compound  symmetry  method  remark  calculated band gap [eV]  experiment
Sr2IrAl  R3m  optB86b-vdW  -  0.00  -
SrB4O7  Pmn21  r2SCAN0  -  10.50  optical gap = 10.33 eV (orthorhombic Pmn21, optical absorption edge)
Sb2Te2S  R-3m  r2SCAN+rVV10  -  0.28  -
Ga₂TeSe₂  Cc  hybrid DFT (HSE06)  -  1.31  -
Ba₂SrWO₆  C2/m  DD-RSH-CAM with spin-orbit coupling  -  5.60  -
RuAs₄  C222₁  hybrid DFT (HSE06)  -  0.99  -
Er₂Mg₂Ru  I4/mmm  DFT (r2SCAN)  4f levels left out  0.00  -
AgHg₁₂  Im-3  DFT (r2SCAN)  -  0.00  -
GaNb₄Se₈  F-43m  DFT (r2SCAN)  -  0.00  band gap = 0.12 eV (cubic lacunar spinel (high-temperature phase), single crystal, four-probe dc resistivity)
CsNdZnTe₃  Cmcm  hybrid DFT (HSE06)  4f levels left out  2.01  -
FeB₂  Pnma  hybrid DFT (HSE06)  -  1.17  -
HgBeS₂  I-42d  DD-RSH-CAM with spin-orbit coupling  -  2.84  -